Calculated properties

Experiment gives AgSbTe2 (P4/mmm) a volume of 27.91 Å³/atom (293 K, diffraction). With DFT-r2SCAN, we obtain for AgSbTe2 (space group #131) a volume of 28 Å³/atom.
With rev-vdW-DF2, we obtain for GeSb2SeTe3 (space group #160) a volume of 29 Å³/atom.